Calculated properties

We ran DFT-r2SCAN on rhombohedral LaOsH6 (R-3m) and found that its mean atomic volume is 9.6 Å³ per atom.
We ran PET-OMat-S (machine-learned potential) on hexagonal RbZnSb (P-6m2) and found that its mean atomic volume is 34.9 Å³ per atom.
As measured, unstrained CdSe (P63mc) has a volume of 28.05 Å³/atom (diffraction). When wurtzite CdSe (P63mc) (+2% biaxial strain in the (10-10) plane) is calculated with Stillinger-Weber (force field), the mean atomic volume is 28.4 Å³ per atom.
In the lab, TaCo3 (Pm-3m) shows a volume of 12.36 Å³/atom (diffraction). We ran MACE-MPA-0 (machine-learned potential) on gamma′-TaCo3 and found that its mean atomic volume is 12.2 Å³ per atom.
We ran HSE12s on W2CuCS2 (P3m1) and found that its mean atomic volume is 14.2 Å³ per atom.
We ran DFT-PBEsol on monoclinic AgBiO2 (C2/m) and found that its mean atomic volume is 18.0 Å³ per atom.
We ran DFT-HSE06 on tetragonal Y2CoPtC (P4/mmm) and found that its mean atomic volume is 17.4 Å³ per atom.
We ran PET-MAD-S 1.6 (machine-learned potential) on orthorhombic TaWMo2N4 (Pmm2) and found that its mean atomic volume is 10.3 Å³ per atom.